PtPd2NiSi4 (platinum palladium nickel silicide) (Pm) by DFT (PBE) -> volume 14.6 Å³/atom
RbAgIn2Br8 (P-1) by PBEsol+D3(BJ) -> volume 28.9 Å³/atom
PtPdGe2 (platinum palladium germanide) (Pmc21) by PET-OMAD-S (machine-learned potential) -> volume 16.0 Å³/atom
CuGaAl (F-43m) by DFT (PBEsol) -> volume 15.7 Å³/atom
BrCsI2Pb perovskite (P4/mmm) by PET-OMAD-S+D3(BJ) (machine-learned potential) -> volume 43.7 Å³/atom; vs experimental value: BrCsI2Pb (P21/m): volume 48.16 Å³/atom (295 K, diffraction)
PtSTe (P3m1) by PET-MAD-S 1.6 (machine-learned potential) (remark: doubtful: it relaxed to a cell whose proportions differ from the given one's by over 8%) -> volume 22.6 Å³/atom
ZnCdO2 (P4/mmm) by DFT (PBE) -> volume 12.1 Å³/atom
AsBrV (P3m1) by PBE+D3(BJ) -> volume 19.5 Å³/atom